Task: estimate the GGA-PBE result for orthorhombic HfGeSi (space group Fdd2, #43).
Answer: DOS within ~0.2 eV of EF 0.332 states/eV per atom

Q: What does GW (G0W0 from PBE) give for galena (PbS) (space group Fm-3m, #225) (+3.6% strain along the [111] axis, no transverse cell relaxation)?
A: The calculated smallest direct gap is 0.898 eV.
Experimentally, unstrained PbS (rocksalt, Fm-3m) has a smallest direct gap of 0.41 eV (300 K, direct).

Q: What does GGA-PBE give for rutile SnO₂ (space group P4₂/mnm, #136) (+2% (001) biaxial strain) (remark: without LO-TO splitting)?
A: The ω_max(Γ) is 674 cm^-1.
Experiment gives unstrained SnO2 (rutile, P42/mnm) a highest zone-centre phonon of 779.5 cm⁻¹ (powder, 80 K, Raman spectroscopy).

Q: What does mBJ give for O3-NaScO₂ (space group R-3m, #166) (remark: doubtful)?
A: The reciprocal of the direction-averaged inverse hole effective mass is 1.367 m_0.

Task: estimate the PBE+D3(BJ) result for L1₀-ordered AuAg (uniaxial [100] strain of -3%).
Answer: cell volume per atom 17 Å³ per atom

Task: estimate the LDA result for GeNbCSn (space group Pmm2).
Answer: DOS within ~0.2 eV of EF 0.610 states/eV per atom and average Fermi velocity 4.297 10⁵ m/s

Q: What does GGA-PBE give for orthorhombic HfRu₂IrO₈ (space group Pmmm, #47) (+1.5% (100) biaxial strain)?
A: The a is 3.140 Å, the b-axis length is 6.634 Å, the c lattice constant is 6.654 Å, the density is 8.397 g/cm^3, the mean distance to the closest neighbouring atom is 2.013 Å and the distance from iridium to the closest atom in its first coordination shell is 1.999 Å.

Q: What does GGA-PBEsol give for orthorhombic CdZn₉ (space group Amm2, #38) (-0.75% (001) biaxial strain)?
A: The mean in-plane stress σ∥ (positive = tensile) is -0.687 GPa.

Task: estimate the r²SCAN result for tetragonal Ca₂TiMnO₆ (space group P4/mmm, #123) (pressurized to 12 GPa) (remark: not the ground state).
Answer: largest on-site spin moment 2.617 μ_B

Task: estimate the r²SCAN result for a freestanding sheet of GeCrTe₃.
Answer: CBM depth below vacuum 4.5 eV

Task: estimate the LDA result for rhombohedral Cd₃Mg₄S₄Se₃ (space group R3m, #160) (-1.2% (11-20) biaxial strain).
Answer: reciprocal of the direction-averaged inverse hole effective mass 0.446 m_0

Q: What does LDA give for a freestanding sheet of Al₄TeSe₂S?
A: The calculated electronic band gap is 1.5 eV.